monoclinic ScBiO4 (P2/c), (001) surface plane, 10.6 Å film; GGA-PBEsol; calculated smallest direct gap: 0.582 eV
ScTlGeCl6 (P312), (11-20) surface, 10.0 Å film; r²SCAN; calculated smallest direct gap: 3.400 eV
BiAsS3 (Pnma); LDA; calculated smallest direct gap: 0.754 eV
fergusonite LaNbO4 (C2/c), (110) surface plane, 14.6 Å film; HSE06; calculated smallest direct gap: 5.333 eV [observed: bulk LaNbO4 (monoclinic fergusonite, C2/c): band gap 4.35 eV (powder, UV-vis diffuse reflectance)]
arsenopyrite-type FeAsSe; r2SCAN+rVV10; calculated smallest direct gap: 0.753 eV [observed: band gap 0.6 eV (arsenopyrite type, ceramic, thermal gap, from data at 600-900 K, resistivity versus temperature)]
tetragonal Sc2InAlN4 (P4mm), (110) surface plane, 4.5 Å film; HSE06; calculated smallest direct gap: 2.541 eV
KYbS2, (11-20) film, about 8 Å thick, with Cs for the outermost K; r²SCAN (remark: 4f levels left out); calculated smallest direct gap: 2.755 eV
RbLiPbCl6 (P312), (11-20) surface, 13.2 Å film; GGA-PBEsol; calculated smallest direct gap: 0.319 eV
rhombohedral SrCaNCl (R3m); r²SCAN; calculated smallest direct gap: 2.433 eV
SrHOI (Pnma), (010) surface, 4.2 Å film; HSE06; calculated smallest direct gap: 5.077 eV
orthorhombic In3P2As (Pmn21), (100) surface plane, 8.4 Å film; HSE06; calculated smallest direct gap: 1.790 eV
cubic Na2PdH6 (Fm-3m), (111) surface plane, 8.3 Å film; r2SCAN-L; calculated smallest direct gap: 3.598 eV
MgSnN2, (100) film, about 9 Å thick ({10-10} on the underlying hexagonal axes), with Pb for the outermost Sn; HSE06; calculated smallest direct gap: 0.643 eV
orthorhombic Ga3NPAs (Imm2), (100) surface plane, 3.7 Å film; GGA-PBEsol; calculated smallest direct gap: 0.471 eV
AgAlTe2, (010) slab, about 9 Å thick ({110} on the underlying cubic axes), with S for the outermost Te; HSE06; calculated smallest direct gap: 2.314 eV
monoclinic SrAgBiSe3 (P21/m), (010) surface plane, 4.2 Å film; HISS+SOC; calculated smallest direct gap: 2.390 eV